Calculated properties

According to PET-OMAD-S (machine-learned potential), NiSnAs2 [No. 160] (+1% uniaxial strain along [11-20]) has a volume of 22.4 Å³ per atom. Experimentally, TiFeO3 (R-3) has a volume of 10.53 Å³/atom (diffraction). At the PET-OMat-S (machine-learned potential) level, ilmenite (TiFeO3) shows a volume of 10.9 Å³ per atom. At the rSCAN level, Ru2N [No. 166] shows a volume of 11.0 Å³ per atom. At the r2SCAN level, CoNi3Ge2Si2 [Pmm2] shows a volume of 12.0 Å³ per atom. At the PBEsol level, AlBP2 [No. 156] shows a volume of 15.8 Å³ per atom. According to PBE, rock-salt SrTe (-1% uniaxial strain along [111]) has a volume of 37.8 Å³ per atom. At the PET-OMat-S (machine-learned potential) level, In2MnZrTe4 [No. 121] shows a volume of 32.7 Å³ per atom. According to r2SCAN, Ti3Mo3Al2C4 [P3m1] has a volume of 12.4 Å³ per atom. As measured, KTaO3 (Pm-3m) has a volume of 12.69 Å³/atom (298 K, diffraction). According to SevenNet-l3i5 (machine-learned potential), KTaO3 [No. 38] has a volume of 13.1 Å³ per atom. At the PBEsol level, HfCo6Ge4Si2 [No. 187] shows a volume of 12.3 Å³ per atom. In experiments on LuS (Fm-3m), the volume is 18.85 Å³/atom (diffraction). According to PBE+D3, LuS [No. 216] has a volume of 26.0 Å³ per atom. At the rev-vdW-DF2 level, TiMoTe4 [No. 187] (-1% uniaxial strain along [1-100]) shows a volume of 26.0 Å³ per atom.